DFT results

Formula & Space group & System & Functional & Result & lab value \\
\hline
CsHgInF6 (cesium mercury indium fluoride) & P312 & - & SCAN0 & calculated smallest direct gap 6.085 eV & - \\
TaK3SeTe3 & R3m & - & revM11 & calculated smallest direct gap 6.282 eV & - \\
BaSrZr2O6 & Amm2 & +2% biaxial strain in the (100) plane & PBEsol & calculated smallest direct gap 3.621 eV & - \\
CuBS2 & I-42d & +0.8% (100) biaxial strain & HSE06 & calculated smallest direct gap 2.827 eV; ΔE vs. the undeformed cell 0.947 meV per atom; ⟨σ∥⟩ (tension positive) 1.465 GPa & CuBS2 (I-42d): optical gap 3.61 eV (at an unstated temperature, by diffuse reflectance, on a powder) \\
La2GeI2 & R-3m & - & HSE06 & calculated smallest direct gap 0.776 eV & - \\
CdZrSi2O7 & C2 & -4.5% uniaxial strain along [100], other dimensions held & HSE06 & calculated smallest direct gap 5.847 eV; hole effective mass (harmonic mean over directions) 2.133 m₀; ΔE vs. the undeformed cell 23.04 meV per atom; tension-positive uniaxial stress -13.40 GPa & - \\
C10H2Cl2O2S2 & P21/c & at 6 GPa & r2SCAN+D4 & calculated smallest direct gap 0.338 eV & - \\
PbFCl-type lanthanum fluorosulfide & - & - & GW (G0W0 from PBE) & calculated smallest direct gap 2.675 eV & optical gap 3.0 eV (tetragonal, PbFCl type, diffuse reflectance) \\
Ga7P3As3Sb & Imm2 & - & AM05 & calculated smallest direct gap 0.677 eV & - \\
downeyite (selenium dioxide) & - & +4.5% [110]/[001] shear strain & B3LYP & calculated smallest direct gap 5.608 eV; median photon energy hν for optical transitions 8.941 eV & - \\
ordered In0.625Ga0.375Se0.875S0.125 & P3m1 & under an applied pressure of 2 GPa & HSE06+D3 & calculated smallest direct gap 1.302 eV & - \\
SnCs2F2I4 & I4/mmm & - & PBEsol & calculated smallest direct gap 1.225 eV & - \\
CTe2 (carbon ditelluride) & Pbcn & under an applied pressure of 1.5 GPa & GW (G0W0 from r2SCAN) & calculated smallest direct gap 1.369 eV & - \\
Xe & Fm-3m & - & HSE06+D3 & calculated smallest direct gap 7.383 eV; Hill-averaged shear modulus GH 0.83 GPa; isotropic Young's modulus in the Voigt–Reuss–Hill (VRH) scheme 2.13 GPa; C11 2.22 GPa; C12 1.30 GPa; C44 1.25 GPa & Xe (solid, Fm-3m): band gap 9.32 eV (4.2 K, exciton absorption series limit) \\
Sc6UO12 (scandium uranium oxide) & R-3 & - & PBEsol+U & calculated smallest direct gap 3.208 eV & - \\
ordered Ti2Ru3BiSb0.5As0.5 & Cm & (001) biaxial strain, ε∥ = -3%, ε⊥ = 0 & r2SCAN & calculated smallest direct gap 0.506 eV & - \\